In the lab, Sn (Fd-3m) shows a volume of 34.19 Å³/atom (diffraction). alpha-tin in Fd-3m, No. 227 was studied in GGA-PBE, where its V/N equals 37 Å³ per atom.
Within optB88-vdW, ordered In0.5Ga0.5S0.5Se0.5 in R3m, No. 160 is found to have a V/N of 26 Å³ per atom.